MoRuIrO6 (P3m1), +0.5% biaxial strain in the (0001) plane by mBEEF => magnetic moment 0.2 μB per atom
CoSnSi (F-43m) by LDA => volume 15 Å³ per atom
orthorhombic HfNi$_{2}$Sc$_{3}$ (#42) by r²SCAN (remark: without LO-TO splitting) => highest zone-center phonon 222 cm⁻¹
Sc3HfN4 (Cmmm) by PBEsol => lowest optical phonon at the zone centre (negative if imaginary) 165.6 cm⁻¹, electron-phonon coupling constant λ 0.262, electrons' mean free path at 300 K 17.55 nm
Hf2SnS3Te3 (P3m1) by LDA => density of states within about 0.2 eV of the Fermi level 0.340 states/eV per atom
tetragonal Mo$_{5}$Y (#123) by r²SCAN => density of states within about 0.2 eV of the Fermi level 0.764 states/eV per atom, Drude plasma energy (mean over directions) 5.553 eV, Drude plasma energy (in the basal plane) 6.189 eV, Drude plasma energy (along c) 3.987 eV, resistivity times mean free path, ρλ (mean over directions) 9.119 10⁻¹⁶ Ω m², resistivity times mean free path, ρλ (in the basal plane) 7.200 10⁻¹⁶ Ω m²
MoRu4Co (R3), +1.6% biaxial strain in the (0001) plane by LDA => computed band gap 0.0 eV
hexagonal AuBiSr (#194) by r²SCAN => density 9.105 g/cm³, mean distance to the nearest neighbour 3.056 Å, lattice constant a 4.852 Å, lattice constant c 8.830 Å, mean distance from the Au site to its 3 nearest neighbours 2.801 Å; vs experiment: a = 4.792, c = 8.674 Å (295 K, X-ray diffraction)